{"compound": "Ti4NiTe8", "space_group": "P3m1", "method": "r2SCAN meta-GGA", "computed band gap [eV]": 0.00}
{"compound": "V2PbCaO8", "space_group": "I-4m2", "method": "r2SCAN meta-GGA", "density [g/cm³]": 5.06, "energy above competing phases [meV/atom]": 110, "cohesive energy [eV/atom]": 5.36}
{"compound": "ZnSrSbF", "space_group": "P4/nmm", "method": "HSE06 hybrid DFT", "computed band gap [eV]": 0.56}
{"compound": "Ni2Al3Si", "space_group": "I4/mmm", "system": "interstitial He", "method": "r2SCAN meta-GGA", "remark": "in a cell of 24 atoms", "binding energy of one added He atom [eV]": -0.27, "volume that one added He atom takes up [Å³]": 1.6}
{"compound": "CdGeO3 ilmenite", "space_group": "R-3", "method": "HSE06 hybrid DFT", "computed band gap [eV]": 3.38}
{"compound": "CaBeGe", "space_group": "P4/nmm", "method": "r2SCAN meta-GGA", "bulk modulus [GPa]": 61}
{"compound": "ordered W0.6Mo0.4O3", "space_group": "Cc", "method": "r2SCAN+rVV10", "bulk modulus [GPa]": 45}
{"compound": "Ca3Si2Te6", "space_group": "P-31c", "method": "r2SCAN meta-GGA", "bulk modulus [GPa]": 23}
{"compound": "BeMgTe2", "space_group": "Pna2_1", "method": "r2SCAN+rVV10", "shear modulus [GPa]": 22, "Young's modulus [GPa]": 58}
{"compound": "ZrYKO4", "space_group": "Pmmn", "method": "HSE06 hybrid DFT", "computed band gap [eV]": 5.85}
{"compound": "CdCaSi2P4", "space_group": "Pc", "method": "HSE06 hybrid DFT", "formation energy [eV/atom]": -0.45}
{"compound": "Ge2P2Se6", "space_group": "R-3", "method": "HSE06 hybrid DFT", "computed band gap [eV]": 1.57}
{"compound": "PtSnGe", "space_group": "R-3m", "method": "r2SCAN meta-GGA", "bulk modulus [GPa]": 77}
{"compound": "Ti28ZnN35", "space_group": "I4/m", "method": "r2SCAN meta-GGA", "density [g/cm³]": 4.88, "cohesive energy [eV/atom]": 6.39, "states at Fermi level [per eV per atom]": 0.266}
{"compound": "CuTe", "space_group": "C2/m", "system": "no spin", "measured": "CuTe (Pmmn): volume 21.37 Å³/atom (diffraction)", "method": "r2SCAN meta-GGA", "volume [Å³/atom]": 24.3}
{"compound": "AlZn14Cd", "space_group": "P-6m2", "method": "r2SCAN+rVV10", "formation energy [eV/atom]": 0.04}
{"compound": "GaI (gallium monoiodide)", "space_group": "Cmcm", "method": "HSE06+D3", "volume [Å³/atom]": 29.4}
{"compound": "TlIO7Se", "space_group": "P-1", "method": "r2SCAN+rVV10", "exfoliation energy [meV/Å²]": 35.3, "exfoliation energy without the dispersion term [meV/Å²]": 22.4}
{"compound": "InCo8Mg3B8", "space_group": "P-1", "method": "r2SCAN meta-GGA", "largest atomic moment [μB]": 1.00, "magnetisation [T]": 0.00, "size of the spin polarisation at Fermi level [%]": 0.00, "lead of parallel spins over the best other order [meV per magnetic atom]": -18}
{"compound": "RbC6", "space_group": "P6/mmm", "method": "r2SCAN meta-GGA", "formation energy [eV/atom]": -0.01}
{"compound": "In3Sc8Ca3S16 (112)", "space_group": "C2/m", "method": "r2SCAN+rVV10", "remark": "perhaps lowered by a distortion", "surface energy [J/m2]": 0.59}
{"compound": "ordered BaZr0.75Ti0.25O3 (001)", "space_group": "P4/mmm", "method": "r2SCAN meta-GGA", "remark": "with the H2O split", "adsorption energy of H2O on a metal or metalloid ion [eV]": -1.20, "adsorption energy of H2O on a metal or metalloid ion less that of NH3 [eV]": -0.36}
{"compound": "Mn3Li3O8", "space_group": "Pmna", "method": "r2SCAN meta-GGA", "density [g/cm³]": 3.95, "energy above competing phases [meV/atom]": 56, "cohesive energy [eV/atom]": 4.71, "states at Fermi level [per eV per atom]": 0.29}
{"compound": "Ag2Eu2Ca", "space_group": "Cmmm", "method": "r2SCAN meta-GGA", "net magnetic moment [μB/atom]": 0.00}